Calculated properties

crystal, space group, case, functional, remark, result, experiment
orthorhombic ordered GaP0.5As0.5, Pmn21, "biaxial ε∥ = +1%, (001) plane", HSE06@PBE, -, theoretical minimum direct energy gap 1.834 eV, "GaP0.5As0.5 (alloy, F-43m): smallest direct gap 2.04 eV (polycrystal, 1e+17 carriers per cm³, 300 K, electroreflectance)"
gallium nitride (GaN), -, -, Stillinger-Weber (force field), -, atomic volume 11 Å3/atom, volume 11.52 Å³/atom (diffraction)
trigonal ordered Ga0.5Al0.5Sb, P3m1, -, PBEsol0, -, theoretical minimum direct energy gap 1.263 eV, -
rhombohedral ordered CdS0.25Se0.25Te0.5, R3m, -, DFT-PBE, -, a-axis length 4.489 Å; unit cell dimension c 44.04 Å; ρ_calc 5.288 g cm⁻³; mean NN distance 2.704 Å, -
ordered In0.5Ga0.5Se, -, "two-dimensional crystal, biaxial strain ε∥ = +1.5%", DFT-PBEsol, -, mean NN distance 2.567 Å; geometric thickness (center to center of the outermost atoms) 5.038 Å; shortest center-to-vertex distance in the Se coordination polyhedron 2.522 Å; maximum first-shell Se–neighbour separation r_max 2.620 Å, -
skutterudite rhodium triantimonide, -, -, DFT-PBE, -, atomic volume 26 Å3/atom, volume 24.59 Å³/atom (diffraction)
WMo3S6Se2, Cm, at 1.5 GPa, r²SCAN+D3(BJ), -, maximum first-shell Mo–neighbour separation r_max 2.517 Å; dilatation ΔV/V -2.862 %, -
hexagonal ordered CdS0.5Se0.5, P-6m2, "biaxial ε∥ = +1.2%, (0001) plane", DFT-PBEsol, without LO-TO splitting, maximum zone-center phonon frequency (no LO-TO splitting) 207 1/cm, -